Simulation summary

| Crystal | Symmetry | Case | Functional | Remark | Result | experimental value |
|---|---|---|---|---|---|---|
| TiSnPtS6 | Cm | sheet, 1 layer | rVV10 | - | calculated direct gap E<sub>g</sub>,dir 0.898 eV | - |
| ordered Hf<sub>1.5</sub>Ti<sub>0.5</sub>Pd(110) surface | P4mm | thickness t = 9.1 Å | DFT-r2SCAN | - | mean NN distance 2.717 angstrom; z<sub>max</sub> − z<sub>min</sub> of the slab's atomic positions 6.745 angstrom; shortest interatomic distance 2.561 angstrom | - |
| rock-salt ScN | Fm-3m | calcium substitutional on scandium, 1 out of 27 | DFT-PBEsol | - | energy of substitution 3.46 eV | - |
| B2 DyCd | - | - | LDA+U | - | electronic density of states near the Fermi level (within about 0.2 eV) 4.799 states/eV per atom; mean Fermi speed 0.860 10⁵ m/s; spin polarisation of the electronic states near the Fermi level -78.39 %; maximum local spin moment 4.656 μB | - |
| GeO<sub>2</sub>(001) surface | C2/m | thickness t = 10.6 Å | DFT-r2SCAN | - | EA 5.37 eV | - |
| TaVFe<sub>4</sub> | F-43m | neutral tantalum monovacancy, cell size N<sub>atoms</sub> = 24 | DFT-r2SCAN | doubtful | avg. 1NN radial relaxation around the defect (+ outward, − inward) -0.045 angstrom; largest host-atom relaxation distance 0.172 angstrom | - |
| Pt<sub>2</sub>Pd<sub>2</sub>Sn | - | (100) film, film thickness ca. 9 Å, Miller indices {100} in the underlying tetragonal lattice, Co substitution at the outermost Pd positions | BEEF-vdW | - | work function Φ 4.83 eV | - |
| InGa<sub>3</sub>N<sub>3</sub>As(010) surface | Cm | thickness t = 3.5 Å | DFT-r2SCAN | - | mean NN distance 1.932 angstrom; z<sub>max</sub> − z<sub>min</sub> of the slab's atomic positions 4.028 angstrom; shortest interatomic distance 1.824 angstrom | - |
| Ag<sub>2</sub>Cu<sub>5</sub>(11-20) surface | R-3m | thickness t = 5.3 Å | DFT-PBEsol | - | work function Φ 4.43 eV | - |
| SrMg<sub>2</sub>Rh | R3m | neutral rhodium monovacancy, 32-atom cell, chemical potentials of the pure elements | DFT-r2SCAN | - | formation energy 1.32 eV | - |
| Ga<sub>2</sub>SiSe | I-42d | - | DFT-HSE06 | - | formation energy -0.31 eV per atom | - |
| PdAu<sub>2</sub>Cu<sub>4</sub>Sn<sub>5</sub> | P3m1 | nickel substitutional on copper (site 1 of 4), 1 out of 12 | vdW-DF-cx | - | electronic density of states near the Fermi level (within about 0.4 eV) 0.417 states/eV per atom | - |
| In<sub>5</sub>Sn<sub>2</sub> | C2/m | neutral hydrogen interstitial, supercell of 28 atoms, under indium-rich conditions | DFT-HSE06 | doubtful: it includes the strain energy of another functional's geometry | formation energy 0.98 eV | - |
| AgF | P6<sub>3</sub>/mmc | - | DFT-HSE06 | doubtful: it relaxed to a cell whose proportions differ from the given one's by over 8% | V/N 15.1 A^3/atom | AgF (Fm-3m): volume 14.89 Å³/atom (diffraction) |
| NaBaAgSnS<sub>4</sub> | I-4 | neutral sulfur monovacancy, 32-atom cell, chemical potentials of the pure elements | DFT-PBEsol | - | formation energy 1.48 eV | - |
| Ni<sub>2</sub>In<sub>3</sub> | P-3m1 | vanadium substitutional on nickel, 1 out of 12 | r²SCAN+rVV10 | - | electronic density of states near the Fermi level (within about 0.4 eV) 0.382 states/eV per atom; spin polarisation of the electronic states near the Fermi level 7.33 %; maximum local spin moment 2.540 μB | - |